formula  space group  case  method  result  lab value
CdCN₂ (cadmium cyanamide)  R3̄m  (112̄0) biaxial strain, ε = +0.8%  LDA  calculated Eg (direct) 2.401 eV  -
Al5PSb4  I-4  +1.2% biaxial strain in the (001) plane  HSE06  calculated Eg (direct) 2.267 eV  -
Rb₂TeBr₄  I4/mmm  fixed Rb₂SeBr₄ cell  r²SCAN+SOC  calculated Eg (direct) 2.103 eV  -
ZnMg₃O₄  P6̄m2  -  HSE06  calculated Eg (direct) 4.399 eV  -
Pb4Cd2S3Se3  C2/m  +0.75% uniaxial strain along [010]  GW (G₀W₀@r²SCAN)  calculated Eg (direct) 1.173 eV  -
shirokshinite (Mg₂NaKSi₄O₁₀F₂)  -  -4.5% [100] uniaxial strain  HSEsol  calculated Eg (direct) 7.159 eV  -
Zn₃Se₂Te  Imm2  -  MS2  calculated Eg (direct) 1.339 eV  -
LiFe2IO6  R3  -  PBEsol  calculated Eg (direct) 0.738 eV  -
CaPbF6  Fm-3m  at 4 GPa  r2SCAN  calculated Eg (direct) 4.883 eV  -
Cd₅S₃Te₂  I4̄m2  -2.25% [001] uniaxial strain  HSE06  calculated Eg (direct) 1.402 eV; elastic strain energy 1.112 meV/atom; uniaxial stress (+ tensile, − compressive) -0.526 GPa  -
Zr₂HfS₄Se₂  P3̄m1  -  r²SCAN+D3(BJ)  calculated Eg (direct) 1.547 eV  -
YAlO₃ (yttrium orthoaluminate)  P2₁/m  -  mTASK  calculated Eg (direct) 7.907 eV  -
Ca2Y4SO7  R3m  -  GW (G₀W₀@r²SCAN)  calculated Eg (direct) 5.503 eV  -
Cd₃MgS₄  P3m1  +3% [0001] uniaxial strain  HSE06  calculated Eg (direct) 2.398 eV; elastic strain energy 4.794 meV/atom; uniaxial stress (+ tensile, − compressive) 2.126 GPa  -
2H-tin disulfide  -  -  HSE06+D3(BJ)  calculated Eg (direct) 2.889 eV  smallest direct gap 2.88 eV (optical measurement)
AlN (aluminum nitride)  P4₂/mnm  -  PBEsol+D3(BJ)  calculated Eg (direct) 3.957 eV  AlN (F-43m): smallest direct gap 5.93 eV (film, spectroscopic ellipsometry)